First-principles data

| compound | symmetry | case | measured | method | remark | ω_max(Γ) [cm^-1] |
|---|---|---|---|---|---|---|
| In2Al2NSb3 | Pmm2 | - | - | PBEsol | without LO-TO splitting | 364 |
| Cu4ZrS4 | I-42m, #121 | -0.8% biaxial strain in the (110) plane | - | PBEsol | without LO-TO splitting | 447 |
| GaAs | P42/mnm, #136 | +2.4% biaxial strain in the (001) plane | unstrained GaAs (F-43m): highest zone-centre phonon 269 cm⁻¹ (far-infrared ellipsometry) | PET-OMat-S (machine-learned potential) | without LO-TO splitting | 254 |
| GaNbO4 | C2/m, #12 | +1.5% biaxial strain in the (001) plane | - | r²SCAN | without LO-TO splitting | 917 |
| Ca2ZnCd3Ga2Al2 | C2, #5 | +1.5% shear strain between [001] and [010] | - | SevenNet-0 (machine-learned potential) | without LO-TO splitting | 242 |
| Ta2Si3C5 | P3m1, #156 | - | - | r²SCAN | without LO-TO splitting | 820 |
| GaAlNP | P3m1, #156 | - | - | SevenNet-l3i5 (machine-learned potential) | without LO-TO splitting | 661 |
| ZrCl4 | I-42m | - | - | HSE06+D3 | without LO-TO splitting | 410 |
| As2Se5 | Fdd2, #43 | - | - | PBEsol | without LO-TO splitting | 288 |
| NbNS | Immm, #71 | - | - | HSE06 | without LO-TO splitting | 1007 |
| Ir6Zn3ZrAl2 | Immm, #71 | +1.5% biaxial strain in the (100) plane, other dimensions held | - | PBEsol | without LO-TO splitting | 307 |
| Ba4Zr3PbO12 | Im-3m, #229 | -0.8% uniaxial strain along [111] | - | SevenNet-l3i5 (machine-learned potential) | without LO-TO splitting | 739 |
| LiLa2O3H | Immm, #71 | - | - | r²SCAN | without LO-TO splitting | 1348 |
| L10 VIr | - | +1.8% shear strain between [110] and [001] | - | HSE06 | without LO-TO splitting | 260 |
| Ti3Pt2PdGa2Al | Amm2, #38 | - | - | PBEsol | without LO-TO splitting | 343 |
| ordered GeS0.4Te0.6 | Cm, #8 | - | - | PBEsol | without LO-TO splitting | 249 |